{"compound": "trigonal CoNiAsI", "space_group": "#156", "system": "free-standing 2D crystal, 2L", "method": "LDA", "remark": "doubtful", "work function Φ [eV]": 3.69}
{"compound": "B2 ScAg(110) surface", "space_group": "#221", "system": "t_film = 7.2 Å", "method": "PBE", "work function Φ [eV]": 3.55}
{"compound": "tetragonal LaAuAl3(100) surface", "space_group": "#107", "system": "t_film = 4.4 Å", "method": "PBEsol", "work function Φ [eV]": 4.16}
{"compound": "monoclinic MoP2(100) surface", "space_group": "#12", "system": "t_film = 14.7 Å", "method": "PBEsol", "work function Φ [eV]": 4.65}
{"compound": "orthorhombic TiTaSi4(010) surface", "space_group": "#38", "system": "t_film = 7.1 Å", "method": "PBEsol", "work function Φ [eV]": 4.71}
{"compound": "TiTaC2", "space_group": "R-3m", "system": "(11-20) surface, 4.6 Å film", "method": "PBEsol", "work function Φ [eV]": 4.05}
{"compound": "tetragonal CsFe2As2(101) surface", "space_group": "#139", "system": "t_film = 7.2 Å", "method": "r2SCAN", "work function Φ [eV]": 3.41, "experiment": "CsFe2As2 (122-type iron arsenide, I4/mmm): work function 1.3 eV ((001) face, photoemission spectroscopy)"}
{"compound": "cubic ThSb(001) surface", "space_group": "#225", "system": "t_film = 9.4 Å", "method": "r2SCAN+rVV10", "work function Φ [eV]": 3.26}
{"compound": "orthorhombic AlSb(110) surface", "space_group": "#63", "system": "t_film = 8.4 Å", "method": "LDA", "work function Φ [eV]": 4.96, "experiment": "AlSb (phase not stated): work function 4.86 eV (single crystal, (110) face, n-type)"}
{"compound": "orthorhombic RuSe2(100) surface", "space_group": "#58", "system": "t_film = 9.8 Å", "method": "PBEsol", "work function Φ [eV]": 4.83}
{"compound": "monoclinic TaSnTe4", "space_group": "#10", "system": "free-standing 2D crystal, 2L", "method": "vdW-DF-cx", "work function Φ [eV]": 5.08}
{"compound": "ordered Bi2S1.5Te1.5", "system": "arsenic atom occupying a sulfur lattice site (3-fold site) in a sheet, substituted fraction x = 1/6", "method": "LDA", "remark": "doubtful", "work function Φ [eV]": 5.87}
{"compound": "orthorhombic IrNiSi2(100) surface", "space_group": "#31", "system": "t_film = 3.5 Å", "method": "PBE", "work function Φ [eV]": 4.55}
{"compound": "orthorhombic Fe3Co(010) surface", "space_group": "#65", "system": "t_film = 8.1 Å", "method": "PBE", "work function Φ [eV]": 4.83}
{"compound": "CaF2-type CoSi2(111) surface", "system": "t_film = 9.2 Å", "method": "PBE", "work function Φ [eV]": 5.14, "experiment": "CoSi2 (Fm-3m): work function 4.4 eV (approximate mid-value of reported values)"}
{"compound": "cubic Li2IrGa(110) surface", "space_group": "#216", "system": "t_film = 10.5 Å", "method": "PBEsol", "work function Φ [eV]": 3.90}
{"compound": "Co", "system": "(111) surface slab, t ≈ 8 Å, outermost Co atoms replaced with Ru", "method": "PBE+rVV10L", "work function Φ [eV]": 5.33}
{"compound": "rock-salt TiN(110) surface", "space_group": "#225", "system": "t_film = 4.5 Å", "method": "rev-vdW-DF2", "work function Φ [eV]": 3.53, "experiment": "TiN (Fm-3m): work function 3.74 eV"}
{"compound": "MoSi2-type FeAl2(110) surface", "space_group": "#139", "system": "t_film = 8.4 Å", "method": "PBEsol", "remark": "doubtful", "work function Φ [eV]": 4.47}
{"compound": "trigonal ordered Ta0.5Nb0.5N(10-10) surface", "space_group": "#164", "system": "t_film = 7.5 Å", "method": "PBEsol", "work function Φ [eV]": 4.30}
{"compound": "fcc Ni(110) surface", "system": "t_film = 3.7 Å", "method": "PBEsol", "work function Φ [eV]": 4.11, "experiment": "work function 5.04 eV (fcc, single crystal, (110) face, photoemission)"}
{"compound": "tetragonal HfVO4(100) surface", "space_group": "#113", "system": "t_film = 4.7 Å", "method": "WC", "work function Φ [eV]": 4.65}
{"compound": "tetragonal Cu2Sb(001) surface", "space_group": "#129", "system": "t_film = 6.1 Å", "method": "PBE+D3(BJ)", "work function Φ [eV]": 4.71}
{"compound": "In", "system": "(111) film, about 10 Å thick, with Sr for the outermost In", "method": "PBE", "work function Φ [eV]": 2.44}
{"compound": "Si2CGe", "space_group": "R3m", "system": "(11-20) surface, 8.4 Å film", "method": "RPBE", "work function Φ [eV]": 4.21}
{"compound": "monoclinic ordered Zr0.5Ti0.5GeSi(100) surface", "space_group": "#5", "system": "t_film = 8.7 Å", "method": "r2SCAN", "work function Φ [eV]": 4.03}
{"compound": "WTe2", "system": "free-standing 2D crystal", "method": "rSCAN", "work function Φ [eV]": 4.57}
{"compound": "hexagonal MoRu(11-20) surface", "space_group": "#187", "system": "t_film = 8.3 Å", "method": "PBE", "work function Φ [eV]": 4.15}
{"compound": "trigonal Be2GaTi3(10-10) surface", "space_group": "#164", "system": "t_film = 3.7 Å", "method": "r2SCAN", "work function Φ [eV]": 3.64}
{"compound": "ZrSi2", "system": "(001) surface slab, t ≈ 9 Å, outermost Zr atoms replaced with Ta", "method": "HSE06", "work function Φ [eV]": 4.68}
{"compound": "WNbSi4", "space_group": "I41/amd", "system": "(001) surface, 8.0 Å film", "method": "r2SCAN", "work function Φ [eV]": 4.38}
{"compound": "Pd2Au3Ag", "space_group": "C2/m", "system": "(100) surface, 6.9 Å film", "method": "PBEsol", "work function Φ [eV]": 5.35}